Benchmark for C3H6N8O6 (P-1)

Volume. Calculations give 9.774 Å³/atom with r²SCAN+D3(BJ), 10.14 Å³/atom with HSE06+D3(BJ) and 9.837 Å³/atom with rVV10. In the lab it is 10.13 Å³/atom (298 K, diffraction).